Calculated properties

crystal	space group	case	experiment	method	remark	result
Sn4C3Ge	R3m	(11-20) surface, 5.7 Å film	-	PBE+D3(BJ)	doubtful: it includes the strain energy of another functional's geometry	surface energy 0.57 J/m2
TiHf₂CN₂	No. 139	neutral C-site vacancy, supercell of 30 atoms	-	GGA-PBE	-	mean outward shift of the defect site's first shell of neighbours 0.101 Å; largest shift of a host atom 0.134 Å
Sc2InN3	Immm	(001) surface, 9.7 Å film	-	LDA	doubtful: it includes the strain energy of another functional's geometry	surface energy 2.96 J/m2
HfZr2TiO8	C222	-	-	r²SCAN	-	lattice constant a 5.575 Å; lattice constant b 10.43 Å; lattice constant c 5.582 Å
Hf₃SeS₅	No. 157	-	-	PBE+D3(BJ)	-	lattice constant a 6.274 Å; lattice constant c 5.824 Å; density 6.481 g/cm³; mean distance to the nearest neighbour 2.551 Å; mean spacing of the layers 5.824 Å
Bi2O2Se	I4/mmm	neutral Bi-on-Se antisite, 25-atom cell, from the pure elements	-	MACE-MPA-0 (machine-learned potential)	-	defect formation energy 1.88 eV
Hf₃S₄Se₂	-	S-site Br (site 1 of 2) in a sheet, 8.33% Br-doped	-	GGA-PBEsol	-	computed widest gap near the Fermi level 0.713 eV; computed gap between filled and empty levels 0.000 eV
SnCuAg	-	slab cut parallel to the (001) plane, thickness ≈ 13 Å, In substituted for the outermost Sn	-	r2SCAN+D3(BJ)	doubtful	density of states within about 0.2 eV of the Fermi level 0.391 states/eV per atom
W₄Ta₂C₃N₃	No. 8	-	-	r²SCAN	-	density of states within about 0.4 eV of the Fermi level 0.167 states/eV per atom; energy of mixing from TaW2N3 and TaW2C3 in the Amm2 structure -182.2 meV/atom
Ga5AlSb3P3	Cm	-	-	PET-MAD-S 1.6 (machine-learned potential)	-	energy of formation -0.34 eV/atom
Ta₂Te₃S	-	two-dimensional structure	-	LDA	doubtful: it includes the strain energy of another functional's geometry	energy of mixing from TaS2 and TaTe2 as such sheets -14.56 meV/atom
GeZrO₄(010) slab	No. 65	film thickness 13.4 Å	-	rigid-ion Morse (force field)	-	surface energy 2.14 J/m2
Ge₃TiO₈	No. 12	Ge-site Bi (site 1 of 2), 11.1% Bi-doped	-	BLYP	doubtful	computed widest gap near the Fermi level 0.469 eV
VBrCl	No. 8	neutral antisite Cl on the Br sublattice, supercell of 36 atoms	-	optB88-vdW	-	net spin moment of the cell 0.000 μB; largest spin moment on one atom 2.571 μB
Al₂Ga₃P₂As₃	No. 8	neutral antisite As on the P sublattice (next to 3 Al and 1 Ga), relative to the pure elements, supercell of 30 atoms	-	PET-OMat-S (machine-learned potential)	-	defect formation energy 0.22 eV
Hf4TiC2N3	Cm	-	-	GGA-PBE	-	density of states within about 0.4 eV of the Fermi level 0.250 states/eV per atom
Al5P3As2	R3m	(11-20) surface, 3.9 Å film	-	GGA-PBE	-	ionization energy 5.95 eV
NiPtGe₂(010) slab	No. 11	film thickness 5.4 Å	-	GGA-PBEsol	-	surface energy 1.52 J/m2
AlSc₂YN₄(010) slab	No. 12	film thickness 4.8 Å	-	GGA-PBEsol	doubtful: it includes the strain energy of another functional's geometry	surface energy 2.72 J/m2
SnSiO4	P2	-	-	PBE0@PBE	-	computed widest gap near the Fermi level 5.171 eV; computed gap between filled and empty levels 5.171 eV
Si₇Ge	No. 111	Si-site Ga (site 3 of 3), (001)-oriented, in-plane biaxial strain of +2.4%, 1 of 28 sites doped	-	GGA-PBEsol	doubtful	mean distance from the doped site to its 4 nearest neighbours 2.415 Å
GaAlAsBi(112̄0) slab	No. 160	film thickness 12.6 Å	-	LDA	-	surface energy 0.49 J/m2
Al₆PAs₂Sb₃	No. 156	-	-	r2SCAN+D4	-	computed widest gap near the Fermi level 0.803 eV; computed gap between filled and empty levels 0.803 eV
Zn₄SO₃	No. 215	O-site N, 1 out of 12	-	revPBE+D3	-	net spin moment of the cell 1 μB; largest spin moment on one atom 0.429 μB
fluorite calcium fluoride	-	-	volume = 13.59 Å³/atom (298 K, diffraction)	GGA-PBEsol	-	volume 13.3 Å³/atom
Ge₄InBiSb₂Te₁₀	No. 6	-	-	GGA-PBE	-	density 5.962 g/cm³; mean distance to the nearest neighbour 2.827 Å; lattice constant a 9.815 Å; lattice constant b 6.130 Å; lattice constant c 9.890 Å; β of the conventional cell 92.83 °
Ge₅SiC₂	No. 156	Ge-site As (next to 3 Ge and 1 Si), 1 out of 20	-	PBE+D3(BJ)	doubtful: it includes the strain energy of another functional's geometry	substitution energy 0.39 eV
W4Mo2Ir3Ag3	Pm	neutral Ag-on-Ir antisite (next to 2 Ag, 2 Ir, 4 Mo and 4 W), 24-atom cell, from the pure elements	-	r²SCAN	-	defect formation energy 2.02 eV
AlSc₃N₄(112̄0) slab	No. 166	film thickness 4.7 Å	-	SCAN	doubtful: it includes the strain energy of another functional's geometry	surface energy 3.22 J/m2
B2 iron monoaluminide	-	-	-	GGA-PBEsol	-	net moment 0.35 μB/atom
NiCoSi₄	No. 12	neutral antisite Si on the Co sublattice, supercell of 36 atoms	-	GGA-PBE	-	density of states within about 0.4 eV of the Fermi level 0.281 states/eV per atom
Ga₃AsSb₂	No. 119	neutral Ga-site vacancy (next to 4 Sb), supercell of 30 atoms	-	GGA-PBEsol	-	mean outward shift of the defect site's first shell of neighbours -0.420 Å; largest shift of a host atom 0.427 Å